According to r2SCAN+rVV10, monoclinic K2TlNpBr6 (P21/c, monoclinic) has a volume of 35.7 Å³ per atom.
At the r²SCAN level, hexagonal HfFeSn (P-62m, hexagonal) shows a volume of 17.7 Å³ per atom.
According to r2SCAN+U, Ra2YMoO6 (Immm) has a volume of 15.3 Å³ per atom.
According to r²SCAN, monoclinic Al9Si2O16(BO3) (Cm, monoclinic) has a volume of 10.6 Å³ per atom.
According to r²SCAN, orthorhombic ScMg2Al (Cmcm, orthorhombic) has a volume of 20.4 Å³ per atom.
At the r2SCAN+rVV10 level, monoclinic Ba2AcNpS6 (P21/c, monoclinic) shows a volume of 29.5 Å³ per atom.
At the r²SCAN level, monoclinic Au5Al3 (Cm, monoclinic) shows a volume of 17.6 Å³ per atom.
According to r²SCAN, tetragonal LaYCu2As4 (P4mm, tetragonal) has a volume of 19.8 Å³ per atom.
According to r²SCAN, MgIr3Si7 (R-3c) has a volume of 14.8 Å³ per atom. When it is measured, the volume is 14.82 Å³/atom (294 K, diffraction).
According to r²SCAN, orthorhombic CeYPt2 (Amm2, orthorhombic) has a volume of 23.0 Å³ per atom.
At the r2SCAN+rVV10 level, orthorhombic C5H5Br2N (Pca21, orthorhombic) shows a volume of 12.9 Å³ per atom. In the lab, it shows a volume of 13.58 Å³/atom (297 K, diffraction).
According to r2SCAN+rVV10, orthorhombic La2AgGaSe5 (Cmc21, orthorhombic) has a volume of 24.7 Å³ per atom.
According to r²SCAN, tetragonal ordered Hf0.5Zr4.5Zn (P4/mmm, tetragonal) has a volume of 21.4 Å³ per atom.
At the r²SCAN level, tetragonal Ac3CrN5 (I4/mcm, tetragonal) shows a volume of 16.2 Å³ per atom.
According to r²SCAN, hexagonal ZrCr6P4 (P-6m2, hexagonal) has a volume of 13.4 Å³ per atom.
According to r²SCAN, trigonal AcAlV2O8 (P-3m1, trigonal) has a volume of 14.1 Å³ per atom.
According to r²SCAN, orthorhombic Mn6Rh5Au (Immm, orthorhombic) has a volume of 14.4 Å³ per atom.
According to r²SCAN, B33 ZrNi (Cmcm) has a volume of 16.5 Å³ per atom. In experiments on it, the volume is 16.65 Å³/atom (diffraction).
At the r2SCAN+rVV10 level, tetragonal CH3NdO7S (P41, tetragonal) shows a volume of 10.5 Å³ per atom. In the lab, it shows a volume of 10.93 Å³/atom (293 K, diffraction).
According to r²SCAN, cubic Y3Mg3C (Fd-3m, cubic) has a volume of 23.3 Å³ per atom.
According to r²SCAN, orthorhombic SrCu2In5 (Immm, orthorhombic) has a volume of 22.9 Å³ per atom.
According to r²SCAN, monoclinic CaGd2B10O19 (C2, monoclinic) has a volume of 9.9 Å³ per atom.
According to r²SCAN, Sc5Pt2Au (Pbam) has a volume of 20.1 Å³ per atom.
According to r2SCAN+rVV10, tetragonal Fr4PoS (P4/mmm, tetragonal) has a volume of 54.8 Å³ per atom.
According to r²SCAN, Sc6CBi2 (Fm-3m) has a volume of 21.2 Å³ per atom.
According to r²SCAN, cubic TlCu3S3 (Pm-3n, cubic) has a volume of 19.1 Å³ per atom.
At the r2SCAN+rVV10 level, C22H16N2O12 (P-1) shows a volume of 9.1 Å³ per atom.
According to r2SCAN+U+rVV10, Tl3Co2Br8 (P-1) has a volume of 32.2 Å³ per atom.
According to r²SCAN, orthorhombic YIrGe (Pnma, orthorhombic) has a volume of 18.7 Å³ per atom.
At the r²SCAN level, La2Pa2O7 (Fd-3m) shows a volume of 15.6 Å³ per atom.
At the r²SCAN level, hexagonal Y3ZnAl3Si2 (P-62m, hexagonal) shows a volume of 19.5 Å³ per atom.
According to r²SCAN, Ba2Ag6InAl (C2/m) has a volume of 26.4 Å³ per atom.